Computed values

Within DFT-r2SCAN, copper cobalt germanide (Cu3Co4Ge2) [P-3m1, no. 164] is found to have a net magnetic moment μ of 0.47 μ_B/atom.
Within DFT-r2SCAN, the Fe-Be compound FeBe3 [P4/mmm, no. 123] (-0.8% [110] uniaxial strain) (remark: not the ground state) is found to have a net magnetic moment μ of 0.00 μ_B/atom.
manganese indium carbide (Mn3InC) [Pm-3m, no. 221] was studied in DFT-r2SCAN, where its net magnetic moment μ equals 1.98 μ_B/atom.
Within optB88-vdW, the Nb-Ti compound NbTi2 [Fd-3m, no. 227] is found to have a net magnetic moment μ of 0.47 μ_B/atom.
Nb4Co5Ir3 [P2/m] was studied in DFT-r2SCAN, where its net magnetic moment μ equals 0.70 μ_B/atom.
Within DFT-r2SCAN, the Nb-Ni compound NbNi8 [I4/mmm, no. 139] is found to have a net magnetic moment μ of 0.28 μ_B/atom.
the Re-Mo-Mn compound ReMo2Mn [F-43m, no. 216] was studied in r2SCAN+SOC (remark: not the ground state; doubtful), where its net magnetic moment μ equals 0.55 μ_B/atom.
Within r2SCAN-L, the Ta-Pd-Ni compound TaPd2Ni [P4/mmm, no. 123] is found to have a net magnetic moment μ of 0.19 μ_B/atom.
Within MS0, Heusler FeCo2Ge [Fm-3m] (+0.8% uniaxial strain along [111]) is found to have a net magnetic moment μ of 1.50 μ_B/atom. Measurements on unstrained FeCo2Ge (full-Heusler, Fm-3m) find a saturation moment per atom of 1.385 μB.
Within r2SCAN+rVV10, C15 LaCo2 [Fd-3m, no. 227] is found to have a net magnetic moment μ of 0.51 μ_B/atom.
Within HSE03, PdNi2Al [P4/mmm] is found to have a net magnetic moment μ of 0.33 μ_B/atom.
FeIr7 [Fm-3m] (at 20 GPa) was studied in HISS (remark: not the ground state), where its net magnetic moment μ equals 0.61 μ_B/atom.